According to DFT-PBEsol, Nd2NiO4 (space group #139) ((110) biaxial strain, ε = -1%) has a total magnetic moment per atom of 0.8 Bohr magnetons per atom.
At the PBE+U level, RbNaMnO3 (space group #63) shows a total magnetic moment per atom of 0.0 Bohr magnetons per atom.
According to DFT-PBEsol, MnCo3 (space group #123) has a total magnetic moment per atom of 2.0 Bohr magnetons per atom. When Co0.75Mn0.25 (alloy, Fm-3m) is measured, the saturation moment per atom is 0.5 μB (magnetisation).
According to DFT-PBE, pyrochlore Y2Mn2O7 (ferromagnetic (001) planes stacked antiferromagnetically) has a total magnetic moment per atom of 0.0 Bohr magnetons per atom. When Y2Mn2O7 (Fd-3m) is measured, the saturation moment per atom is 0.4818 μB (powder, 5 K, magnetization versus field).
According to DFT-r2SCAN, Sr2Mn6O13 (space group #12) has a total magnetic moment per atom of 1.0 Bohr magnetons per atom.
According to DFT-PBE, silver chromium diselenide (space group #160) ((11-20) biaxial strain, ε = -3%) has a total magnetic moment per atom of 0.8 Bohr magnetons per atom. In experiments on unstrained AgCrSe2 (hexagonal delafossite-type, polar R3m), the saturation moment per atom is 0.7 μB (single crystal, in a saturating field, pulsed-field magnetization).
According to DFT-PBEsol, LiTiTe2 (space group #164) has a total magnetic moment per atom of 0.1 Bohr magnetons per atom.
According to DFT-r2SCAN, Cs2MnO2 (space group #72) has a total magnetic moment per atom of 0.0 Bohr magnetons per atom.
At the DFT (LDA) level, ReWS2Se2 (space group P-6m2) shows a total magnetic moment per atom of 0.0 Bohr magnetons per atom.
At the DFT-r2SCAN level, manganese tellurite (space group #62) shows a total magnetic moment per atom of 0.0 Bohr magnetons per atom.
At the DFT-r2SCAN level, CoVCrO4 (space group #74) shows a total magnetic moment per atom of 0.3 Bohr magnetons per atom.
At the PBE0 level, Mn3TeO6 (space group R-3) (+2% biaxial strain in the (0001) plane) (remark: not the ground state) shows a total magnetic moment per atom of 1.5 Bohr magnetons per atom.
According to PBE+U, LiGd3GeS7 (space group P63) has a total magnetic moment per atom of 1.8 Bohr magnetons per atom.
According to DFT-r2SCAN, FeO2 (space group Fd-3m) has a total magnetic moment per atom of 0.7 Bohr magnetons per atom.
According to DFT-r2SCAN, LiBaVF6 (space group #163) has a total magnetic moment per atom of 0.2 Bohr magnetons per atom.
At the DFT (LDA) level, europium(II) oxide (space group #225) shows a total magnetic moment per atom of 3.4 Bohr magnetons per atom. In experiments on it, the saturation moment per atom is 3.4 μB (rock-salt).
At the DFT-PBEsol level, LaTiAl2O6 (space group #155) (P = 7.5 GPa) shows a total magnetic moment per atom of 0.1 Bohr magnetons per atom.
According to LAK, FePt2Ni9 (space group #65) has a total magnetic moment per atom of 0.9 Bohr magnetons per atom.
According to DFT-PBE, Ta2Co5Ga2Ge3 (space group Cmcm) has a total magnetic moment per atom of 0.0 Bohr magnetons per atom.
At the DFT-r2SCAN level, Fe5Pt3Ni4 (space group #6) shows a total magnetic moment per atom of 1.6 Bohr magnetons per atom.
According to DFT-PBE, Cr2MnAs (space group #82) has a total magnetic moment per atom of 0.2 Bohr magnetons per atom.
At the AM05 level, NbTiCo4 (space group #216) shows a total magnetic moment per atom of 0.0 Bohr magnetons per atom.
At the DFT-PBEsol level, CaNd2FeO6 (space group R-3) shows a total magnetic moment per atom of 0.8 Bohr magnetons per atom.
At the DFT (LDA) level, SrVO2Se (space group P4/mmm) (on the lattice of SrNbO2Se) (remark: doubtful) shows a total magnetic moment per atom of 0.2 Bohr magnetons per atom.
According to PBE+U, Gd6Rh7Ga8Sn8 (space group Fm-3m) has a total magnetic moment per atom of 1.5 Bohr magnetons per atom.
According to PBE+U, Rb2KMnF7 (space group #127) has a total magnetic moment per atom of 0.3 Bohr magnetons per atom.
According to DFT-PBEsol, Rb4CuPBr3 (space group #187) (P = 0.5 GPa) has a total magnetic moment per atom of 0.0 Bohr magnetons per atom.
According to DFT-PBEsol, vanadium dioxide(B) (space group #12) ((100) biaxial strain, ε = +2%) has a total magnetic moment per atom of 0.3 Bohr magnetons per atom.
According to DFT-PBE, MnPtNi2 (space group P2/m) has a total magnetic moment per atom of 1.3 Bohr magnetons per atom.
According to PW91, a sheet of Mn2P2S3Te3 (biaxially strained in plane by +1%) has a total magnetic moment per atom of 0.9 Bohr magnetons per atom.
According to PBE+U, KVW2O9 (space group #65) has a total magnetic moment per atom of 0.0 Bohr magnetons per atom.
At the DFT (LDA) level, W2MoReSe8 (space group #156) ((10-10) biaxial strain, ε = -2.25%) shows a total magnetic moment per atom of 0.0 Bohr magnetons per atom.